Ca₃Tl [#225] was studied in r²SCAN, where its enthalpy of formation equals -0.21 eV atom⁻¹. Lu₃Al₂F₁₅ [#167] was studied in r²SCAN, where its enthalpy of formation equals -4.14 eV atom⁻¹. Within r²SCAN, LiZrNi₂ [#225] is found to have an enthalpy of formation of -0.16 eV atom⁻¹. ZrSnS4 [P2/m] was studied in derived from a calculation of effective masses (r2SCAN on HSE06+D3's structure, without spin-orbit coupling), where its r2SCAN-calculated average conduction-band effective mass parallel to the layers equals 0.32 m_e. Experimentally, PbI2 (R-3m) has a volume of 41.84 Å³/atom (diffraction). PbI2 [Pnma] was studied in r2SCAN+rVV10, where its V/N equals 38.2 Å3/atom. CsAgBr2 [Cmcm] was studied in r2SCAN+rVV10, where its enthalpy of formation equals -1.25 eV atom⁻¹. Within r2SCAN+rVV10, BaZr₂SnO₆ [#160] is found to have a density of 6.02 g cm⁻³, a formation energy ΔEcp relative to the most competing phases of 105 meV per atom and a cohesive energy of 6.65 eV atom⁻¹. CdSnTeO6 [R3] was studied in HSE, where its computed minimum direct band gap equals 3.43 eV, its density equals 6.00 g cm⁻³ and its formation energy ΔEcp relative to the most competing phases equals 93 meV per atom. KAu₃S₂ [#164] was studied in r²SCAN, where its total (electronic + ionic) dielectric constant equals 13.4. Li₂CuZn₃ [#164] was studied in PBEsol, quasi-harmonic to first order, where its average linear thermal expansion coefficient at 300 K (PBEsol) equals 27.1 10⁻⁶/K, its PBEsol Grüneisen parameter γ at 300 K equals 1.87 and its isochoric thermal pressure coefficient at 300 K calculated with the PBEsol functional equals 5.38 MPa/K. RbTlCrO₄ [#62] was studied in r2SCAN+rVV10, where its V/N equals 17.4 Å3/atom. SbTe₂ [#164] was studied in r²SCAN, where its charge-current spin polarization Pj (majority spin positive) equals 0.0 %, its minimum directional plasma frequency equals 7.05 eV, its plasma frequency maximized over polarization directions equals 8.30 eV, its resistivity–mean free path product equals 9.6 10⁻¹⁶ Ω m², its ρλ figure of merit along the optimum axis equals 8.2 10⁻¹⁶ Ω m² and its resistivity scaling figure of merit ρ0 × λ (worst axis) equals 10.5 10⁻¹⁶ Ω m². LiSbS₂ [#15] was studied in r2SCAN+rVV10, where its mh* along the heaviest direction equals 0.61 m_e, its splitting between the top two valence bands at the VBM equals 1.07 eV, its smallest vertical gap to the next band up among states near the conduction band edge equals 0.00 eV, its smallest separation ΔE_min to the next band for near-edge hole states equals 0.99 eV and its maximum electron or hole effective mass over all directions equals 1.95 m_e. Ca₂P₂S₆ [#14] was studied in r2SCAN with independent particles and HSE06's gap, at long wavelengths, where its IPA birefringence Δn(0) in the static limit equals 0.064 and its n(0) (IPA) equals 2.27. LiAgNb2O6 [Cc] was studied in HSE06, on the structure from r2SCAN+rVV10, of the electrons alone, at long wavelengths, where its index of refraction calculated with HSE06 equals 2.293 and its birefringence Δn calculated with HSE06 equals 0.071. Within r²SCAN, InThSe [P4/nmm] is found to have a net magnetization of 0.00 μB/atom. NaSnTeI [#25] was studied in r2SCAN+rVV10, where its enthalpy of formation equals -0.85 eV atom⁻¹. Within r²SCAN, LaNiH4 [Cmcm] is found to have a density of 5.87 g cm⁻³, a formation energy ΔEcp relative to the most competing phases of -11 meV per atom, a cohesive energy of 3.54 eV atom⁻¹ and a total density of states (TDOS) at EF of 0.17 per eV per atom. Within r²SCAN, PuCo₃B₂ [#191] (remark: the magnetic order is undecided) is found to have a net magnetization of 0.00 μB/atom. Within r²SCAN, In₂SnP₂ [#160] is found to have a density of 4.93 g cm⁻³, a cohesive energy of 3.20 eV atom⁻¹ and a total density of states (TDOS) at EF of 0.037 per eV per atom. Within r2SCAN+rVV10, Li₂Zn₂In₃P₅ [#119] is found to have a V/N of 20.4 Å3/atom. Within HSE06+D3, Ba₄SbTe₂F₇ [#160] is found to have a computed minimum direct band gap of 0.96 eV, a density of 5.49 g cm⁻³ and a formation energy ΔEcp relative to the most competing phases of 35 meV per atom. Within r2SCAN+rVV10, Zr₂N₂IBr [#40] is found to have a V/N of 23.9 Å3/atom. Within HSE, Li₂ZrBr₆ [#162] is found to have a computed minimum direct band gap of 3.85 eV. Within r²SCAN, Heusler MgNi₂In [#225] is found to have an electron-phonon resistivity at 300 K of 6.4 μΩ-cm. Within r2SCAN+rVV10, Ac₂MgTe₇ [#65] is found to have an enthalpy of formation of -1.18 eV atom⁻¹. CsMnCrBr₆ [#216] was studied in r2SCAN+U+rVV10, where its V/N equals 31.3 Å3/atom. Within r2SCAN, from the Fermi surface, Ti₂Mn₃PtC [#123] is found to have a mean plasma frequency of 4.12 eV. Ca₂La₃Ge₃ [#193] was studied in r2SCAN+rVV10, where its charge-current spin polarization Pj (majority spin positive) equals 35 %, its RMS Fermi velocity vF,rms equals 3.38 10⁵ m/s, its minimum directional plasma frequency equals 1.17 eV, its resistivity–mean free path product equals 116.8 10⁻¹⁶ Ω m², its ρλ figure of merit along the optimum axis equals 112.2 10⁻¹⁶ Ω m² and its resistivity scaling figure of merit ρ0 × λ (worst axis) equals 119.2 10⁻¹⁶ Ω m². As measured, TlAuCl4 (C2/c) has a volume of 28.26 Å³/atom (diffraction). Within r2SCAN+rVV10, thallium tetrachloroaurate [#12] is found to have a V/N of 27.6 Å3/atom. Within r2SCAN+rVV10, Pd₅Hg₃ [#65] is found to have a V/N of 16.6 Å3/atom. Within r2SCAN, of the electrons alone, at long wavelengths, Na₆ZrO₅ [#107] is found to have a refractive index of 1.717 and a Δn of 0.027.